{"compound": "magnesium tin nitride", "space_group": "R3m", "method": "rev-vdW-DF2", "calculated band-gap energy [eV]": 0.00, "experiment": "MgSnN2 (alloy, Fm-3m): band gap 2.3 eV"}
{"compound": "Rh2O3(II)-type indium sesquioxide", "system": "+4.5% biaxial strain in the (001) plane", "method": "PBE0", "calculated band-gap energy [eV]": 2.62, "experiment": "unstrained In2O3 (cubic, Ia-3): band gap 2.6 eV (indirect, forbidden)"}
{"compound": "Ga4AlAs3Sb2", "space_group": "R3m", "system": "+2.4% biaxial strain in the (10-10) plane, other dimensions held", "method": "r2SCAN", "calculated band-gap energy [eV]": 0.00}
{"compound": "CsRbV2N4", "space_group": "F-43m", "system": "+2% uniaxial strain along [110]", "method": "PBEsol", "calculated band-gap energy [eV]": 0.53}
{"compound": "CdGa4Sb4Se", "space_group": "R3m", "method": "BEEF-vdW", "calculated band-gap energy [eV]": 0.00}
{"compound": "Sr3Fe2O5", "space_group": "Immm", "system": "at 2 GPa", "method": "HSE06", "remark": "doubtful", "calculated band-gap energy [eV]": 1.05}
{"compound": "Cu2Sc2STe3", "space_group": "C2", "method": "optPBE-vdW", "calculated band-gap energy [eV]": 0.00}
{"compound": "CdZn2SeTe2", "space_group": "P2", "system": "-1.2% uniaxial strain along [010]", "method": "HSE06", "calculated band-gap energy [eV]": 0.96}
{"compound": "GaAl2B2As5", "space_group": "R3m", "method": "TPSS", "calculated band-gap energy [eV]": 0.34}
{"compound": "calcium pyrovanadate", "space_group": "C2/m", "method": "HSE06", "calculated band-gap energy [eV]": 4.73, "experiment": "Ca2V2O7 (P-1): band gap 2.67 eV (powder, UV-visible absorption edge)"}
{"compound": "MgLaNi2Ge2", "space_group": "P-3m1", "system": "on the lattice of MgLaNi2Si2", "method": "HSE06", "calculated band-gap energy [eV]": 0.00}
{"compound": "Ga2Al3P5", "space_group": "Imm2", "method": "DD-r2SCANH", "calculated band-gap energy [eV]": 2.41}
{"compound": "lead metavanadate", "space_group": "C2/m", "method": "r2SCAN", "calculated band-gap energy [eV]": 2.17, "experiment": "PbV2O6 (Pnma): band gap 2.6 eV"}
{"compound": "ScZnGaO4", "space_group": "Imma", "method": "DD-PBE0", "calculated band-gap energy [eV]": 5.17}
{"compound": "HZnOF", "space_group": "Pnma", "system": "+1.5% shear strain between [100] and [010]", "method": "HSE06", "calculated band-gap energy [eV]": 4.76, "experiment": "unstrained HZnOF (Pna21): optical gap 3.25 eV (298 K, indirect transition assumed, UV-Vis Tauc plot)"}
{"compound": "Sc4HfTaCo6", "space_group": "I4/mmm", "method": "HSE06", "calculated band-gap energy [eV]": 0.00}